Ge3S4Te2 (space group C2/m, #12); HSE06+D3(BJ); atomic volume 23 Å³ per atom
NaHfPO5 (space group C2/c, #15); DFT (PBEsol) (remark: doubtful: two programs disagree under PBEsol); atomic volume 13 Å³ per atom
Mg3Al2P4 (space group C2/c, #15), P = 3 GPa; SevenNet-0 (machine-learned potential); atomic volume 19 Å³ per atom
RbTe (space group P-62m, #189), P = 0.5 GPa; CHGNet 0.3.0 (machine-learned potential); atomic volume 47 Å³ per atom
GaS (gallium monosulfide) (space group R-3m, #166), P = 1 GPa; r2SCAN+D3(BJ); atomic volume 21 Å³ per atom [expt.: GaS (P63/mmc) at ambient pressure: volume 21.57 Å³/atom (diffraction)]
Ge6Si5C3 (space group Cm, #8), P = 2 GPa; DFT (PBEsol); atomic volume 16 Å³ per atom
La2SeO5 (space group Aem2, #39); rVV10; atomic volume 17 Å³ per atom
Ti3C2O (space group C2/m, #12); r2SCAN meta-GGA; atomic volume 10 Å³ per atom
HfCrCN (space group P3m1); DFT (PBEsol) (remark: not the ground state); atomic volume 10 Å³ per atom
LiYbSn (space group P-6m2); r2SCAN meta-GGA; atomic volume 24 Å³ per atom
C5FeO5 (space group C2/c), +1% biaxial strain in the (001) plane; rVV10; atomic volume 15 Å³ per atom [expt.: unstrained C5FeO5 (C2/c): volume 16.01 Å³/atom (diffraction)]
InGaAl5P7 (space group R3m, #160); PET-OMAD-S (machine-learned potential); atomic volume 21 Å³ per atom